DFT results

* Ca2H3Br(10-10) slab (space group P-3m1, trigonal), 10.0 Å film: DFT-LDA calculated lowest direct band-gap energy E_dir 1.924 eV
* Sc2AgAuSn2S8 (space group Imm2): MACE-MPA-0+D3(BJ) (machine-learned potential) enthalpy of formation -1.0 eV/atom
* Fe3Ga2 (space group R-3m, rhombohedral): DFT (PBEsol) lattice constant a 4.040 Å, unit-cell edge length c 12.77 Å, ρ 8.471 g/cm³, average nearest-neighbour interatomic distance 2.444 Å, minimum distance between any two atoms 2.414 Å
* NbZn3 (space group P-6m2, hexagonal): DFT (PBEsol) mean atomic volume 15 Å3/atom; vs experimental value: NbZn3 (Pm-3m): volume 15.22 Å³/atom (diffraction)
* Sn2WMo2S10 (space group Cm, monoclinic), sheet, 1 layer: HSE06+D3 calculated lowest direct band-gap energy E_dir 0.998 eV
* LiF2H (space group R-3m, rhombohedral): hybrid DFT (HSE06) calculated widest band gap in the vicinity of the Fermi level 10.72 eV, calculated E_gap (HOMO-LUMO) 10.72 eV
* Si6Ge5Sn (space group P-4m2): hybrid DFT (HSE06) calculated widest band gap in the vicinity of the Fermi level 0.656 eV, calculated E_gap (HOMO-LUMO) 0.656 eV
* Ti2Mn2Rh2GaAl (space group P-4m2), neutral Ti vacancy (site 1 of 2), 32-atom cell: r²SCAN+rVV10 (remark: doubtful: the cells may be in different spin or electronic states, so their differences needn't come from the stated change) mean density of states in a window of roughly ±0.4 eV centred on E_F 0.579 states/eV per atom, spin polarization around the Fermi energy -1.29 %, total spin magnetic moment of the cell 19.4 Bohr magnetons, maximum site-projected spin moment 3.839 Bohr magnetons
* Ga3As2N (space group Cmc21): rSCAN (remark: doubtful: it includes the strain energy of another functional's geometry) enthalpy of mixing ΔH_mix from the P63mc end members GaN and GaAs 132.3 meV per atom
* Pd2TeSe6 (space group P-31m, trigonal): PBEsol+DMFT largest local d moment surviving at long times in the paramagnet 0.063 Bohr magnetons, max. d-shell μ_inst 0.927 Bohr magnetons, quasiparticle mass enhancement factor m*/m_b 1.042
* Sr3GeO (space group Imma, orthorhombic): hybrid DFT (HSE06) calculated energy gap 0.6 eV
* Sr2Pb2Sb2O (space group I4mm, tetragonal): DFT (PBEsol) (remark: doubtful: the gap is so narrow that the bands may be crossed or inverted) calculated energy gap 0.1 eV
* La2RuPd (space group Fm-3m, cubic), point defect Pd(La) (q = 0), 32-atom cell: DFT (PBEsol) mean density of states in a window of roughly ±0.4 eV centred on E_F 0.651 states/eV per atom
* In4Al2P3As3 (space group P3m1, trigonal), point defect Si(Al) (site 1 of 2), 1 in 8: DFT (r2SCAN) lattice constant a 4.155 Å, unit-cell edge length c 20.27 Å, doped-site bond distance d_avg, averaged over the 4 nearest neighbours 2.469 Å, volume change per atom 0.189 %
* Ru2Co(11-20) slab (space group P-6m2, hexagonal), 7.9 Å film: r²SCAN+rVV10 (remark: doubtful: it includes the strain energy of another functional's geometry) surface energy per unit area 3.3 J/m²
* K2HfH6 (space group P-62m, hexagonal): hybrid DFT (HSE06) calculated widest band gap in the vicinity of the Fermi level 4.867 eV, calculated E_gap (HOMO-LUMO) 4.867 eV
* beta-ZnP2: MS1 (remark: doubtful: it includes the strain energy of another functional's geometry) enthalpy of formation -0.3 eV/atom; vs experimental value: ZnP2 (tetragonal, P41212): formation enthalpy -101.7 kJ/mol (298 K)
* Zr6RuBi2 (space group P31m, trigonal), point defect Hf(Zr) (14-fold site), 1 in 18: hybrid DFT (HSE06) substitution energy E_sub 0.1 eV
* IrAl3 (space group P42/mnm), (100) surface, 13.1 Å film: MACE-MPA-0 (machine-learned potential) surface energy per unit area 1.8 J/m²
* VMn2Se3 (space group Pm), neutral Se vacancy (next to 2 Mn and 2 V), 24-atom cell: rVV10 (remark: doubtful) total spin magnetic moment of the cell 0.111 Bohr magnetons, maximum site-projected spin moment 3.578 Bohr magnetons
* ScBiS3 (space group P21/m), (100) surface, 12.2 Å film: BEEF-vdW electron affinity χ 6.0 eV
* Cs4RhO4 (space group C2/m, monoclinic): DFT (PBEsol) maximum site-projected spin moment 1.527 Bohr magnetons, median energy of optical excitations 5.397 eV
* NpTe (space group Pm-3m), (110) surface, 10.4 Å film: PBEsol+SOC work function φ 3.3 eV
* W3Co2Al3 (space group P-62m, hexagonal): DFT (r2SCAN) lattice constant a 6.957 Å, unit-cell edge length c 2.721 Å, ρ 10.93 g/cm³, average nearest-neighbour interatomic distance 2.594 Å, Co–neighbour distance averaged over the 11 closest atoms 2.613 Å